tetragonal Ta$_{2}$LaLi$_{2}$O$_{7}$ in I4/mmm by r²SCAN -> mean atomic volume 12.0 Å^3/atom [expt.: volume 12.25 Å³/atom (diffraction)]
Hf2Ta2Si2O13 in C2 by PBE -> mean atomic volume 14.6 Å^3/atom
orthorhombic HgBaGeSe$_{4}$ in Ama2 by r2SCAN+rVV10 -> mean atomic volume 29.9 Å^3/atom [expt.: volume 29.65 Å³/atom (153 K, diffraction)]
monoclinic BeB$_{7}$ in Cm by r²SCAN -> mean atomic volume 7.3 Å^3/atom
Cs4Au3I13 in Im-3 by r2SCAN+rVV10 -> mean atomic volume 43.3 Å^3/atom
Pb2CdTeO6 in P21/c by PBE -> mean atomic volume 14.7 Å^3/atom
cubic Fe$_{2}$SrNaO$_{6}$ in Fm$\bar{3}$m by r²SCAN -> mean atomic volume 10.6 Å^3/atom
orthorhombic Cs$_{2}$FeO$_{5}$As in Ama2 by r2SCAN+U -> mean atomic volume 20.8 Å^3/atom
orthorhombic NiLu$_{3}$ in Cmcm by PBE -> mean atomic volume 24.2 Å^3/atom
monoclinic BiRa$_{2}$O$_{3}$I in P2$_{1}$/m by r2SCAN+rVV10 -> mean atomic volume 27.4 Å^3/atom
monoclinic FeCuF$_{5}$ in C2 by r2SCAN+U -> mean atomic volume 11.8 Å^3/atom
triclinic ScMnO$_{3}$ in P$\bar{1}$ by r2SCAN+U+rVV10 -> mean atomic volume 11.0 Å^3/atom
CsAl3F10 in C2/m by r2SCAN+rVV10 -> mean atomic volume 12.8 Å^3/atom
LiTlAs2O6 in P-3 by r2SCAN+rVV10 -> mean atomic volume 12.5 Å^3/atom
orthorhombic ZnPtSc in Cmcm by PBE -> mean atomic volume 17.5 Å^3/atom
monoclinic Hg$_{2}$TeI in C2/c by r2SCAN+rVV10 -> mean atomic volume 34.8 Å^3/atom
hexagonal OsSr$_{3}$N$_{3}$ in P6$_{3}$/m by r²SCAN -> mean atomic volume 19.8 Å^3/atom
Ca9Ag2Al7 in Pmmm by r²SCAN -> mean atomic volume 30.6 Å^3/atom
tetragonal SrGeB$_{2}$O$_{6}$ in P4cc, no spin by r²SCAN -> mean atomic volume 10.8 Å^3/atom
NaOsO3 in Pnna by r²SCAN -> mean atomic volume 11.9 Å^3/atom
monoclinic Na$_{2}$HF$_{4}$ in P2/m by r2SCAN+rVV10 -> mean atomic volume 12.7 Å^3/atom
tetragonal Li$_{3}$CsCl$_{4}$ in I$\bar{4}$m2 by r2SCAN+rVV10 -> mean atomic volume 23.5 Å^3/atom
hexagonal SnCoHf in P$\bar{6}$2m by r²SCAN -> mean atomic volume 17.2 Å^3/atom
rhombohedral BiGa$_{3}$InSb$_{3}$ in R3m by r2SCAN+rVV10 -> mean atomic volume 30.7 Å^3/atom
cubic Zn$_{8}$Ni$_{8}$Mg$_{6}$Ge$_{7}$ in Fm$\bar{3}$m by r²SCAN -> mean atomic volume 14.6 Å^3/atom
SrLuCuS3 in Cmcm by PBE -> mean atomic volume 21.4 Å^3/atom [expt.: volume 21.15 Å³/atom (298 K, diffraction)]
GaV4S8 in F-43m by PBE -> mean atomic volume 17.7 Å^3/atom [expt.: volume 17.34 Å³/atom (diffraction)]
rhombohedral V$_{2}$MgCl$_{6}$ in R3 by r2SCAN+U -> mean atomic volume 21.9 Å^3/atom
rhombohedral Ga$_{2}$Be$_{12}$Co$_{3}$Nb$_{2}$ in R$\bar{3}$m by r²SCAN -> mean atomic volume 10.1 Å^3/atom
rhombohedral GaBi$_{2}$Te$_{3}$Cl$_{3}$ in R$\bar{3}$, no spin by r2SCAN+rVV10 -> mean atomic volume 30.3 Å^3/atom
CoIBr in P3m1 by r2SCAN+U+rVV10 -> mean atomic volume 28.0 Å^3/atom
monoclinic Al$_{2}$CuLiSe$_{4}$ in Pc by r²SCAN -> mean atomic volume 22.4 Å^3/atom